Simulation summary

[GFN1-xTB (tight binding)] gallium phosphide (GaP): average volume per atom = 23 Å³ per atom; vs experiment: volume = 20.24 Å³/atom (diffraction)